Computed values

double perovskite strontium magnesium tungstate (I4/m)
functional: PBE0
theoretical smallest direct gap: 5.128 eV
observed: optical gap = 3.6 eV (onset of absorption, approximate)

monoclinic lanthanum scandium oxide (C2/m), (100) in-plane biaxial strain of -0.5%
functional: rSCAN
theoretical smallest direct gap: 3.578 eV
observed: unstrained LaScO3 (Pnma): band gap = 6.0 eV (onset of optical conductivity)

rhombohedral lead tin telluride Pb4SnTe5 (R-3m)
functional: DFT-HSE06
theoretical smallest direct gap: 0.868 eV
observed: Pb0.8Sn0.2Te (alloy, Fm-3m): band gap = 0.21 eV (300 K, p-type, near-surface region, from extrapolation of capacitance curve, electrolyte capacitance-voltage)

orthorhombic B3N2P (Imm2), shear strain of +4.5% between the [001] and [100] directions
functional: HSE06@PBE
theoretical smallest direct gap: 1.680 eV

monoclinic Sn3S4Se2 (Cm), (001) in-plane biaxial strain of -1.5%
functional: DFT (LDA)
theoretical smallest direct gap: 0.811 eV

tetragonal yttrium gallium aluminum nitride YGaAl2N4 (P-42m), uniaxial strain ε = +1% along [001]
functional: HSE06@PBE
theoretical smallest direct gap: 3.783 eV

monoclinic Si5GeN8 (Cc), uniaxial strain ε = -0.8% along [100]
functional: revPBE+D3(BJ)
theoretical smallest direct gap: 4.556 eV

orthorhombic potassium gold cadmium sulfide K2Au4CdS4 (Ibam)
functional: HSE06@PBE
theoretical smallest direct gap: 3.022 eV